Computed values

r²SCAN predicts that hexagonal Pd7B3 [P63mc] has a calculated band gap of 0.00 eV.

HSE06 gives tetragonal Ba4Zr3TiO12 [P4/mmm] a calculated band gap of 3.33 eV.

r²SCAN predicts that Pt2AlO6 [Pnnm] has a calculated band gap of 0.00 eV.

HSE06 predicts that orthorhombic BaZn2As2 has a calculated band gap of 0.72 eV. When BaZn2As2 (tetragonal ThCr2Si2-type (beta), I4/mmm) is measured, the band gap is 0.23 eV (ceramic, four-probe dc conductivity).

HSE06 gives hexagonal BaZnOSe [P63mc] a calculated band gap of 3.07 eV.

G0W0 with spin-orbit coupling predicts that monoclinic BeGeAsP [Cc] has a calculated band gap of 1.54 eV.

HSE06 predicts that orthorhombic LaZn3As3 [Pnma] has a calculated band gap of 0.42 eV.

HSE06 predicts that monoclinic Na2H4TeO6 [C2/c] has a calculated band gap of 4.92 eV.

GW (G0W0@r2SCAN) predicts that tetragonal SrSnO3 (start: r²SCAN) has a calculated band gap of 4.12 eV. When SrSnO3 (Pnma) is measured, the band gap is 4.0 eV (approximate value).

r2SCAN+rVV10 predicts that monoclinic Ba6NiAg2 [P21/c] has a calculated band gap of 0.00 eV.

r²SCAN predicts that orthorhombic ZrTa3B4 [Pmm2] has a calculated band gap of 0.00 eV.

r2SCAN0 gives monoclinic Y4Al2O9 a calculated band gap of 7.17 eV.